Calculated properties

At the DFT (PBEsol) level, PtNi3 (No. 65) shows a length of lattice vector a of 5.090 Å, a unit-cell edge length b of 7.091 Å, a lattice parameter c of 2.607 Å, a D_calc of 13.10 g/cm^3, an average distance from each atom to its closest neighbor of 2.542 Å and an average bond length from Ni to its 12 closest atoms of 2.553 Å.
At the DFT (PBE) level, a 2D form of YCI shows a length of lattice vector a of 3.905 Å, a unit-cell edge length b of 7.300 Å and a z_max − z_min of the atomic positions of 6.957 Å.
When NiAs2 (Pa-3) is measured, a = 5.763 Å (pyrite, 298 K). At the DFT (PBE) level, pyrite-type nickel diarsenide shows a length of lattice vector a of 5.804 Å.
Measurements on MgSiO3 (Pnma) find a = 4.933, b = 6.902, c = 4.78 Å (298 K, diffraction, on the paper's own axes) and a density of 4.107 g/cm³ (perovskite, from X-ray cell). According to DFT (PBEsol), magnesium metasilicate perovskite has a length of lattice vector a of 4.944 Å, a unit-cell edge length b of 6.917 Å, a lattice parameter c of 4.789 Å, a D_calc of 4.072 g/cm^3, an average distance from each atom to its closest neighbor of 1.839 Å and a minimum atomic pair distance r_min of 1.789 Å.
According to rev-vdW-DF2, a H_O center (site 1 of 5) in SnWO5 (No. 51) (5% H substitution) has a length of lattice vector a of 3.893 Å, a unit-cell edge length b of 3.662 Å, a lattice parameter c of 14.92 Å, a mean distance between the dopant and its 2 nearest neighbours of 2.041 Å and a ΔV/V (per-atom volumes) of 2.362 %.
According to r2SCAN meta-GGA, a Mg_Cr center in NaCrSe2 (No. 166) (14.3% Mg substitution) has a length of lattice vector a of 3.756 Å, a lattice parameter c of 20.54 Å, a mean distance between the dopant and its 6 nearest neighbours of 2.699 Å and a ΔV/V (per-atom volumes) of 0.964 %.
In experiments on Co (Fm-3m), a = 3.544 Å (fcc, high-temperature phase) and the density is 8.8 g/cm³ (fcc, 298 K). At the DFT-LDA level, Co (cobalt metal) (No. 225) shows a length of lattice vector a of 3.427 Å, a D_calc of 9.729 g/cm^3, an average distance from each atom to its closest neighbor of 2.423 Å and an average bond length from Co to its 12 closest atoms of 2.423 Å.
At the DFT (PBE) level, SnGeSi2O8 (C2) shows a length of lattice vector a of 7.288 Å, a unit-cell edge length b of 7.267 Å and a lattice parameter c of 7.358 Å.
At the r2SCAN meta-GGA level, Ba2ZrSnO6 (P4/mmm) shows a length of lattice vector a of 5.884 Å and a lattice parameter c of 4.188 Å.
At the DFT (PBE) level, YScIn2N4 (C2/m) shows a length of lattice vector a of 10.83 Å, a unit-cell edge length b of 3.363 Å, a lattice parameter c of 5.844 Å, a D_calc of 6.655 g/cm^3, an average distance from each atom to its closest neighbor of 2.316 Å and a lattice parameter β (conventional cell) of 100.2 degrees.
Experimentally, LaPd3 (Pm-3m) has a = 4.226 Å (295 K). At the DFT (PBE) level, L12 LaPd3 (No. 221) shows a length of lattice vector a of 4.231 Å, a D_calc of 10.05 g/cm^3, an average distance from each atom to its closest neighbor of 2.991 Å and a minimum atomic pair distance r_min of 2.991 Å.
At the DFT (PBE) level, a Bi_Sb center in Ga2AlAs2Sb (No. 8) (site fraction 1/6) shows a length of lattice vector a of 13.86 Å, a unit-cell edge length b of 4.183 Å, a lattice parameter c of 5.905 Å, a mean distance between the dopant and its 4 nearest neighbours of 2.717 Å and a ΔV/V (per-atom volumes) of 0.553 %.